Computed values

scandium niobium hydride (ScNbH<sub>2</sub>) in Pmmm, no. 47, +2.4% strain along [100], no Poisson relaxation / DFT (PBE) / average nearest-neighbor distance 1.964 Å / shortest bond length from Nb to its first coordination sphere 1.942 Å / distance from Nb to its farthest first-shell neighbor 1.942 Å
C15 ZrZn<sub>2</sub>, P = 2 GPa / DFT-LDA / computed band gap 0.00 eV; vs measured: ZrZn2 (Fd-3m) at ambient pressure: band gap = 0 eV (a metal, no gap)
scandium gallium oxide (ScGa<sub>3</sub>O<sub>6</sub>) in Cm, no. 8, (001) plane strained biaxially by +3%, remaining dimensions unchanged / mBJ (remark: doubtful) / direction-averaged hole mass m<sub>h</sub> (harmonic mean) 1.696 mₑ
intermetallic Pt<sub>2</sub>NiAg<sub>2</sub>Cu<sub>7</sub> in Pmm2, no. 25 / DFT-LDA / formation energy -0.01 eV atom⁻¹
GeSi<sub>3</sub>O<sub>8</sub> in P312, no. 149 / rigid-ion Morse (force field) / average volume per atom 17.6 Å³/atom
Li4YTaO6 in C2 / GW (G0W0 from PBEsol) / computed smallest valence-to-conduction band gap at the same k-point 6.001 eV
Al<sub>4</sub>PAs<sub>3</sub> in Pmm2, no. 25 / PBE0 / computed band gap 2.67 eV
intermetallic HfPdAl in F-43m, no. 216 / optB88-vdW / lowest ω<sub>opt</sub>(Γ) (< 0 if imaginary) 163.8 cm^-1
VRuNiSi in I-4m2, at 16 GPa / DFT (PBE) / average volume per atom 11.8 Å³/atom
SnReS4 in P2/m, at 6 GPa / rev-vdW-DF2 / average volume per atom 18.1 Å³/atom
platinum cadmium sulfide (PtCdS<sub>2</sub>) in P4/mmm, no. 123 / DFT (PBEsol) / ρ<sub>calc</sub> 8.901 g/cm³ / average nearest-neighbor distance 2.578 Å / a 3.646 Å / lattice parameter c 5.215 Å / mean distance between the platinum site and the 6 closest atoms 2.588 Å
Ge<sub>2</sub>TeSe in Pmc2<sub>1</sub>, no. 26, +2.4% equibiaxial strain in (001) / HSE06 hybrid DFT / computed band gap 1.10 eV
niobium molybdenum nitride (NbMoN<sub>2</sub>) in P-3m1, no. 164 / MACE-MPA-0 (machine-learned potential) / lowest ω<sub>opt</sub>(Γ) (< 0 if imaginary) 127.2 cm^-1
tantalum niobium oxide (TaNbO<sub>4</sub>) in Cmmm, no. 65 / SevenNet-l3i5 (machine-learned potential) / lowest ω<sub>opt</sub>(Γ) (< 0 if imaginary) 102.3 cm^-1
Ca<sub>2</sub>TiSiO<sub>6</sub> in P4/mmm, no. 123, [110] axis strained uniaxially by -0.5% / DFT (PBE) (remark: doubtful) / direction-averaged hole mass m<sub>h</sub> (harmonic mean) 1.079 mₑ
strontium titanium oxide (SrTiO<sub>3</sub>) in P6<sub>3</sub>/mmc, no. 194 / r²SCAN+D3(BJ) / electron effective mass m* 0.68 mₑ; vs measured: SrTiO3 (phase not stated): electron mass = 5.1 m_e (7.5e+19 carriers per cm³, 4.2 K, density-of-states, all ellipsoids, n-type hydrogen-reduced, magnetic susceptibility)
zinc-blende SiGe, -1% equibiaxial strain in (001) / DFT (PBEsol) (remark: without LO-TO splitting) / highest phonon wavenumber at q = 0 (without LO–TO splitting) 413 cm^-1; vs measured: Si0.5Ge0.5 (diamond-type random alloy, Fd-3m): highest zone-centre phonon = 490 cm⁻¹ (film, 300 K, Raman scattering)
hafnium chromium nitride (HfCrN<sub>2</sub>) in Pmm2, no. 25 / PET-OMat-S (machine-learned potential) / polycrystalline shear modulus in the Voigt-Reuss-Hill approximation 157.4 GPa / E<sub>Hill</sub> 384.4 GPa / ν<sub>H</sub> 0.221 / longitudinal acoustic velocity (polycrystalline average) 6.397 km/s / aggregate shear-wave velocity V<sub>S</sub> 3.827 km/s / Θ<sub>D</sub> (elastic) 585.5 K
potassium magnesium hydride (K<sub>2</sub>MgH<sub>4</sub>) in I4/mmm, no. 139, (001) plane strained biaxially by +3.6%, remaining dimensions unchanged / DFT (PBEsol) / lowest ω<sub>opt</sub>(Γ) (< 0 if imaginary) 100.4 cm^-1 / mean clamped-ion dielectric constant 3.257 / orientationally averaged refractive index in the long-wavelength limit 1.805 / extraordinary minus ordinary refractive index -0.051
LaTi<sub>2</sub>SbO<sub>6</sub> in Cm, no. 8 / SevenNet-l3i5 (machine-learned potential) / lowest ω<sub>opt</sub>(Γ) (< 0 if imaginary) 53.13 cm^-1
MoWS4 in P-6m2, +1% biaxial strain in the (0001) plane / PBE+D3(BJ) / lowest ω<sub>opt</sub>(Γ) (< 0 if imaginary) 31.88 cm^-1
magnesium vanadium oxide (MgV<sub>2</sub>O<sub>4</sub>) in Cmcm, no. 63 / SevenNet-l3i5 (machine-learned potential) / average volume per atom 10.2 Å³/atom; vs measured: MgV2O4 (Fd-3m): volume = 10.66 Å³/atom (diffraction)
Zn<sub>3</sub>SeTe<sub>2</sub> in C222, no. 21 / DFT (PBE) / formation energy -0.38 eV atom⁻¹
CuZnS2 in P3m1, +3% biaxial strain in the (0001) plane, other dimensions held / PET-MAD-S 1.6 (machine-learned potential) / lowest ω<sub>opt</sub>(Γ) (< 0 if imaginary) 73.11 cm^-1